Simulation summary

* PbMgNaCs (Ama2, no. 40), +1.5% strain along [001], no Poisson relaxation: hybrid DFT (HSE06) theoretical bandgap 0.00 eV
* Au4Ti (I4/m, no. 87), uniaxially strained by +1.5% along [110]: DFT (r2SCAN) theoretical bandgap 0.00 eV
* molybdenum diselenide (MoSe2) (P2_1/m, no. 11): DFT (LDA) theoretical bandgap 0.00 eV [experiment: MoSe2 (2H, P63/mmc): band gap 1.1 eV (indirect, bulk)]
* Al2CuAgS4 (I-42m, no. 121), (001) in-plane biaxial strain of +0.5%: vdW-DF theoretical bandgap 1.73 eV
* HgGe2O5 (P-1, no. 2): revPBE0 theoretical bandgap 3.38 eV
* Al5Cu6Ta (Cmmm, no. 65), (001) in-plane biaxial strain of +0.8%: vdW-DF-cx theoretical bandgap 0.00 eV
* C6H16ClN (P31c, no. 159), at 2 gigapascals: CAM-B3LYP theoretical bandgap 10.67 eV
* BAl6P2As5 (Imm2, no. 44), (001) in-plane biaxial strain of +0.5%: hybrid DFT (HSE06) theoretical bandgap 1.44 eV
* YbLiSe2 (R-3m, no. 166): BEEF-vdW (remark: 4f levels left out) theoretical bandgap 1.83 eV
* C4H10F4GeS2 (P2_1/c, no. 14), at 6 gigapascals: PBEsol+D3(BJ) theoretical bandgap 4.60 eV
* TiSi2O6 (C222, no. 21): DFT (PBEsol) theoretical bandgap 4.21 eV
* Y2SnN (P63/mmc): hybrid DFT (HSE06) theoretical bandgap 0.00 eV
* tin ditelluride (SnTe2) (P6_3mc, no. 186): r²SCAN+D3(BJ) theoretical bandgap 0.00 eV
* Tl2VI5Br (I4mm): DFT (r2SCAN) theoretical bandgap 0.29 eV
* GeSbTe3 (P21/m), +0.75% shear strain between [010] and [100]: SCAN+rVV10 theoretical bandgap 0.00 eV
* B8 magnesium telluride, +2% strain along [11-20], no Poisson relaxation: DFT (PBEsol) theoretical bandgap 0.78 eV [experiment: unstrained MgTe (zincblende, F-43m): band gap 3.4 eV (direct, low temperature)]
* beta-molybdenum disilicide, uniaxially strained by +1.5% along [0001]: DFT (PBEsol) (remark: doubtful: the gap is so narrow that the bands may be crossed or inverted) theoretical bandgap 0.07 eV
* RuPdAs (F-43m): DFT (PBEsol) theoretical bandgap 0.00 eV
* MoReVNbB4 (Amm2, no. 38), (100) in-plane biaxial strain of -0.5%: DFT (r2SCAN) theoretical bandgap 0.00 eV
* Co7Mo (P-6m2, no. 187): optB86b-vdW theoretical bandgap 0.00 eV
* C6H11NO2 (P-1, no. 2): r²SCAN+D3(BJ)-ATM theoretical bandgap 5.36 eV
* Li2MgSiS4 (C2, no. 5): DFT (r2SCAN) theoretical bandgap 3.86 eV
* SnSi3Sb4S4 (P1, no. 1), with the lattice vectors of SnSi3As4S4: HSE06+D3(BJ) theoretical bandgap 0.72 eV
* PtO (P42/m): hybrid DFT (HSE06) (remark: doubtful) theoretical bandgap 0.54 eV [experiment: PtO (phase not stated): band gap 1.3 eV (anodic passive film on the metal)]
* VCr2CdO6 (R3, no. 146), R3 ordering, 12% unlike pairs: DFT (PBEsol) theoretical bandgap 0.00 eV
* TiHfAsSb (P3m1, no. 156), P3m1 ordering, 25% unlike pairs: HSE12 theoretical bandgap 0.00 eV
* FeCo5 (Cmmm, no. 65): hybrid DFT (HSE06) theoretical bandgap 0.00 eV
* CuNiRh6 (C2/m, no. 12): DFT (r2SCAN) theoretical bandgap 0.00 eV
* ZnCu2O3 (Cmmm): hybrid DFT (HSE06) theoretical bandgap 0.00 eV
* germanium dioxide (GeO2) (C2/m, no. 12), uniaxially strained by +1% along [001]: vdW-DF2 theoretical bandgap 3.39 eV [experiment: unstrained GeO2 (rutile, P42/mnm): band gap 4.68 eV (10 K, optical absorption)]
* CoAgCuAl5 (P3m1): hybrid DFT (HSE06) theoretical bandgap 0.00 eV
* C10H8I2F2N2Pt (P-1, no. 2), at 0.5 gigapascals: DD-RSH-CAM theoretical bandgap 4.40 eV